DFT results

Compound  Space group  Case  Theory  Remark  Result  experimental value
Cd₄SSe₂Te  #160  (101̄0) plane strained biaxially by -1%  r²SCAN  -  c 42.41 Å; density 5.461 g cm⁻³; ⟨dNN⟩ 2.629 Å; shortest Cd–neighbor distance in the first coordination shell 2.528 Å; maximum first-shell bond length around cadmium 2.815 Å; strain component in the direction normal to (101̄0) 1.070 %  -
La₂Ag  #139  -  r²SCAN  doubtful: two programs disagree under PBEsol  c 12.30 Å  -
LiRh  #187  -  r²SCAN  doubtful: two programs disagree under PBEsol  c 4.321 Å  a = 2.649, c = 4.359 Å (LiRh type)
In₃NAs₂  #156  (101̄0) plane strained biaxially by +2%  r²SCAN  -  c 10.27 Å; density 5.772 g cm⁻³; ⟨dNN⟩ 2.410 Å; shortest In–neighbor distance in the first coordination shell 2.177 Å; maximum first-shell bond length around indium 2.684 Å; strain component in the direction normal to (101̄0) -1.849 %  -
H₂SO₄  #15  external pressure of 6 GPa  r²SCAN+D3(BJ)  doubtful  c 8.288 Å; volumetric strain -18.21 %  H2SO4 (C2/c): a = 8.181, b = 4.696, c = 8.563 Å (113 K, diffraction, on the paper's own axes)
BePbSb2  I-42d  +2% biaxial strain in the (100) plane  r²SCAN  -  c 12.64 Å; density 6.372 g cm⁻³; ⟨dNN⟩ 2.597 Å; shortest Sb–neighbor distance in the first coordination shell 2.484 Å; maximum first-shell bond length around antimony 2.487 Å; strain component in the direction normal to (100) -1.886 %  -
hexagonal Li₃P  #194  -  r²SCAN  -  c 7.546 Å; density 1.482 g cm⁻³  a = 4.26, c = 7.58 Å (Na3As type), density 1.43 g/cm³ (Na3As type, 298 K)
TiHf4  R-3m  -  GGA-PBEsol  doubtful  c 14.94 Å  -